{"formula": "tungsten molybdenum sulfide (WMoS4)", "sg": "P-6m2, no. 187", "case": "under uniaxial strain of +3.6% in the [0001] direction", "xc": "PBE+D3(BJ)", "remark": "without LO-TO splitting", "ω_max(Γ) [cm-1]": 465}
{"formula": "1T-TaSe2", "sg": "P-3m1", "xc": "optB88-vdW", "remark": "without LO-TO splitting", "ω_max(Γ) [cm-1]": 257}
{"formula": "Ge2ZrSnO6", "sg": "P4/mmm, no. 123", "xc": "SevenNet-l3i5 (machine-learned potential)", "remark": "without LO-TO splitting", "ω_max(Γ) [cm-1]": 864}
{"formula": "wurtzite aluminum nitride", "case": "under biaxial strain of -2% in the (0001) plane", "measured": "AlN (F-43m): highest zone-centre phonon = 646 cm⁻¹ (film, infrared spectroscopic ellipsometry)", "xc": "DFT-PBE", "remark": "without LO-TO splitting", "ω_max(Γ) [cm-1]": 723}
{"formula": "GeTi3O8", "sg": "Cmmm", "xc": "DFT-PBEsol", "remark": "without LO-TO splitting", "ω_max(Γ) [cm-1]": 795}
{"formula": "rubidium nickel telluride (Rb2NiTe2)", "sg": "Immm, no. 71", "case": "under uniaxial strain of +1% in the [010] direction", "xc": "MACE-MPA-0 (machine-learned potential)", "remark": "without LO-TO splitting", "ω_max(Γ) [cm-1]": 223}
{"formula": "rhombohedral germanium telluride", "measured": "highest zone-centre phonon = 122 cm⁻¹ (rhombohedral, A1 mode, Raman)", "xc": "DFT-PBE", "remark": "without LO-TO splitting", "ω_max(Γ) [cm-1]": 137}
{"formula": "GaAlAsSb", "sg": "R3m, no. 160", "case": "under biaxial strain of +1% in the (10-10) plane", "xc": "DFT-PBEsol", "remark": "without LO-TO splitting", "ω_max(Γ) [cm-1]": 321}
{"formula": "YCl3", "case": "sheet", "xc": "DFT-PBE", "remark": "without LO-TO splitting", "ω_max(Γ) [cm-1]": 300}
{"formula": "intermetallic Ir2Pd", "sg": "I4/mmm, no. 139", "case": "under biaxial strain of +0.8% in the (001) plane", "xc": "DFT-PBEsol", "remark": "without LO-TO splitting", "ω_max(Γ) [cm-1]": 195}
{"formula": "GeSi5C6", "sg": "P3m1, no. 156", "case": "under biaxial strain of -4.5% in the (0001) plane", "xc": "DFT-PBE", "remark": "without LO-TO splitting", "ω_max(Γ) [cm-1]": 958}
{"formula": "B1 lithium chloride", "case": "under uniaxial strain of -1.6% in the [001] direction", "measured": "LiCl (Fm-3m): highest zone-centre phonon = 201 cm⁻¹ (film, far-infrared transmission)", "xc": "DFT-PBEsol", "remark": "without LO-TO splitting", "ω_max(Γ) [cm-1]": 247}
{"formula": "ScAl5N6", "sg": "R3", "xc": "DFT-PBE", "remark": "without LO-TO splitting", "ω_max(Γ) [cm-1]": 730}
{"formula": "LaHfNO2", "sg": "Pmma, no. 51", "xc": "DFT-PBEsol", "remark": "without LO-TO splitting", "ω_max(Γ) [cm-1]": 905}
{"formula": "intermetallic CoCu3", "sg": "Fm-3m, no. 225", "xc": "DFT-PBE", "remark": "without LO-TO splitting", "ω_max(Γ) [cm-1]": 256}
{"formula": "intermetallic Ba4TlCdSn2", "sg": "R-3m, no. 166", "case": "in the Ba4HgCdSn2 lattice", "xc": "DFT-PBE", "remark": "without LO-TO splitting", "ω_max(Γ) [cm-1]": 90}
{"formula": "In2GaAlO6", "sg": "R3", "xc": "DFT-PBEsol", "remark": "without LO-TO splitting", "ω_max(Γ) [cm-1]": 652}
{"formula": "mercury barium manganese oxide (HgBa2MnO4)", "sg": "P4/mmm, no. 123", "xc": "SevenNet-l3i5 (machine-learned potential)", "remark": "without LO-TO splitting", "ω_max(Γ) [cm-1]": 422}
{"formula": "α-quartz SiO2", "sg": "P3221", "measured": "highest zone-centre phonon = 1157 cm⁻¹ (1.5 K, infrared reflectivity fit)", "xc": "DFT-PBE", "remark": "without LO-TO splitting", "ω_max(Γ) [cm-1]": 1137}
{"formula": "rock-salt TlBr", "sg": "Fm-3m", "measured": "TlBr (Pm-3m): zone-centre TO phonon = 43 cm⁻¹ (table mostly at 300 K)", "xc": "DFT-PBEsol", "remark": "without LO-TO splitting", "ω_max(Γ) [cm-1]": 61}
{"formula": "magnesium zinc oxide (MgZnO2)", "sg": "P4/mmm, no. 123", "case": "under biaxial strain of +3% in the (001) plane", "xc": "PET-OMat-S+D3(BJ) (machine-learned potential)", "remark": "without LO-TO splitting", "ω_max(Γ) [cm-1]": 552}
{"formula": "scandium indium aluminum nitride (ScInAl2N4)", "sg": "I-4, no. 82", "case": "under uniaxial strain of +2.4% in the [001] direction", "xc": "DFT-PBEsol", "remark": "without LO-TO splitting", "ω_max(Γ) [cm-1]": 667}
{"formula": "indium gallium phosphide (In3GaP4)", "sg": "P-4m2, no. 115", "case": "+1.6% (001) biaxial strain, out-of-plane dimension fixed", "xc": "MACE-MPA-0+D3(BJ) (machine-learned potential)", "remark": "without LO-TO splitting", "ω_max(Γ) [cm-1]": 336}
{"formula": "KLaHf2O6", "sg": "Amm2", "xc": "DFT-PBEsol", "remark": "without LO-TO splitting", "ω_max(Γ) [cm-1]": 781}